DFT results

Calculations on Co4ZrSc (F-43m) with WC yield a density of states within about 0.2 eV of the Fermi level of 1.049 states/eV per atom.

With PBE, we obtain for rocksalt tin monophosphide (Fm-3m) a density of states within about 0.2 eV of the Fermi level of 0.326 states/eV per atom and a mean Fermi velocity of 13.68 10⁵ m/s.

With RPBE, we obtain for Cu5S2Se2Te (R3m) a density of states within about 0.2 eV of the Fermi level of 0.940 states/eV per atom.

Calculations on Fe3Ge (Pm-3m) with PBE yield a density of states within about 0.2 eV of the Fermi level of 0.738 states/eV per atom, a mean Fermi velocity of 2.552 10⁵ m/s, a spin polarisation near the Fermi level of -54.15 % and a largest spin moment on one atom of 2.176 μB. When it is measured, the ordered moment is 2.2 μB (for Fe, magnetization and Mossbauer spectroscopy).

With WC, we obtain for beta-niobium subnitride (P-31m) ((0001)-plane biaxial strain: -3.6%, cell clamped out of plane) (remark: doubtful: the k-mesh, or the interpolation on it, may be too coarse) a density of states within about 0.2 eV of the Fermi level of 0.340 states/eV per atom.

Calculations on Mo3WN4 (P-3m1) ((0001)-plane biaxial strain: +4.5%, cell clamped out of plane) with PW91 yield a density of states within about 0.2 eV of the Fermi level of 0.455 states/eV per atom.

With r2SCAN, we obtain for A15 AuTi3 (-2% (001) biaxial strain) a density of states within about 0.2 eV of the Fermi level of 0.874 states/eV per atom, an energy relative to the unstrained cell of 14.28 meV/atom and a mean in-plane stress, positive in tension of -6.689 GPa.

Calculations on LiIn (Pm-3m) with PBEsol (remark: doubtful) yield a density of states within about 0.2 eV of the Fermi level of 0.294 states/eV per atom and a mean Fermi velocity of 12.33 10⁵ m/s.

With r2SCAN, we obtain for stannite copper manganese tin sulfide (+1.5% (001) biaxial strain) a density of states within about 0.2 eV of the Fermi level of 0.057 states/eV per atom, a spin polarisation near the Fermi level of 32.93 % and a largest spin moment on one atom of 4.042 μB. Experimentally, unstrained Cu2MnSnS4 (I-42m) has an ordered moment of 4.28 μB (single crystal, for Mn, 2 K, single-crystal neutron diffraction).

Calculations on CoRuMoNb (Pmmm) (+2.4% (001) biaxial strain) with r2SCAN yield a density of states within about 0.2 eV of the Fermi level of 1.090 states/eV per atom and a mean Fermi velocity of 4.342 10⁵ m/s.

With PBE, we obtain for NiCuAg4Ge2 (Pmm2) a density of states within about 0.2 eV of the Fermi level of 0.355 states/eV per atom.

With TPSS, we obtain for MoTi (R-3m) a density of states within about 0.2 eV of the Fermi level of 1.215 states/eV per atom.

With LDA, we obtain for zincblende indium monobismuthide (remark: doubtful) a density of states within about 0.2 eV of the Fermi level of 0.140 states/eV per atom.

With PBE, we obtain for TiZrN2 (Pmmn) a density of states within about 0.2 eV of the Fermi level of 0.335 states/eV per atom.

With PBE+D4, we obtain for Cu2Ba2PSb (P-6m2) (+2% (0001) biaxial strain) (remark: doubtful) a density of states within about 0.2 eV of the Fermi level of 0.168 states/eV per atom.

Calculations on Al3NiPtMo (Amm2) ([100] axis strained by +2.4%, remaining dimensions unchanged) with r2SCAN yield a density of states within about 0.2 eV of the Fermi level of 0.481 states/eV per atom, an energy relative to the unstrained cell of 5.546 meV/atom and a uniaxial stress, positive in tension of 5.645 GPa.

Calculations on Pt2Mo-type Ni2V ([010] axis strained uniaxially by -2%) with PBEsol yield a density of states within about 0.2 eV of the Fermi level of 0.853 states/eV per atom, a mean Fermi velocity of 3.397 10⁵ m/s, an energy relative to the unstrained cell of 2.079 meV/atom and a uniaxial stress, positive in tension of -2.670 GPa.

With PBE+SOC, we obtain for Bi3InTl2 (P-3m1) a density of states within about 0.2 eV of the Fermi level of 0.505 states/eV per atom.

Calculations on IrCuHg2 (P4/mmm) with LAK yield a density of states within about 0.2 eV of the Fermi level of 0.377 states/eV per atom and a mean Fermi velocity of 7.137 10⁵ m/s.

With PBEsol, we obtain for platinum a density of states within about 0.2 eV of the Fermi level of 1.761 states/eV per atom, a mean Fermi velocity of 4.385 10⁵ m/s, a shear modulus (Hill average) of 67.21 GPa, a Young's modulus (Hill average) of 187.2 GPa, an elastic constant C11 of 362.0 GPa and an elastic constant C12 of 255.2 GPa. Experimentally, it has a shear modulus of 64 GPa (approximate, depends on sample preparation), a Young's modulus of 171 GPa (fcc, 293 K, static), a C11 of 347 GPa (cubic, single crystal, 298 K) and a C12 of 251 GPa (fcc).

With vdW-DF-cx, we obtain for Al3CuCo2W2 (Pmmm) ((100)-plane biaxial strain: +1.5%, cell clamped out of plane) a density of states within about 0.2 eV of the Fermi level of 0.821 states/eV per atom.

With PBEsol, we obtain for NaAu2 (Fd-3m) ([110] axis strained uniaxially by +0.75%) a density of states within about 0.2 eV of the Fermi level of 0.227 states/eV per atom, an energy relative to the unstrained cell of 0.338 meV/atom and a uniaxial stress, positive in tension of 0.736 GPa.

Calculations on C15 Pd2Ca (Fd-3m) with PBEsol yield a density of states within about 0.2 eV of the Fermi level of 0.570 states/eV per atom.

Calculations on ZnCu3NiCo3 (P-6m2) with PBEsol yield a density of states within about 0.2 eV of the Fermi level of 0.807 states/eV per atom, a spin polarisation near the Fermi level of -52.81 % and a largest spin moment on one atom of 1.527 μB.

Calculations on Ni2CoFe (R-3m) with PBEsol yield a density of states within about 0.2 eV of the Fermi level of 1.058 states/eV per atom, a mean Fermi velocity of 3.036 10⁵ m/s, a spin polarisation near the Fermi level of -63.14 %, a largest spin moment on one atom of 2.369 μB, a Drude plasma energy (mean over directions) of 6.172 eV and a Drude plasma energy (in the basal plane) of 6.535 eV.

With MS2, we obtain for bcc elemental bismuth a density of states within about 0.2 eV of the Fermi level of 0.628 states/eV per atom and a mean Fermi velocity of 14.23 10⁵ m/s.

Calculations on CrSc2N2O2 (P-6m2) with PBEsol yield a density of states within about 0.2 eV of the Fermi level of 0.158 states/eV per atom, a spin polarisation near the Fermi level of -22.14 % and a largest spin moment on one atom of 1.381 μB.

With optB88-vdW, we obtain for Pt2SSe3 (Cm) (-1.6% (100) biaxial strain) (remark: doubtful) a density of states within about 0.2 eV of the Fermi level of 0.189 states/eV per atom.

With PBE, we obtain for Au5Sr (P6/mmm) ([0001] axis strained uniaxially by -1.5%) a density of states within about 0.2 eV of the Fermi level of 0.386 states/eV per atom and a uniaxial stress, positive in tension of -1.352 GPa.

Calculations on Mo2TaN3 (P-3m1) (at 1.5 GPa) with PBEsol yield a density of states within about 0.2 eV of the Fermi level of 0.553 states/eV per atom.

With PBE, we obtain for Sn8HgAu (C222) ([100] axis strained uniaxially by -0.8%) (remark: doubtful) a density of states within about 0.2 eV of the Fermi level of 0.363 states/eV per atom.

Calculations on PdPtGeSi (Pmc21) ([001] axis strained uniaxially by -0.8%) with revPBE yield a density of states within about 0.2 eV of the Fermi level of 0.251 states/eV per atom.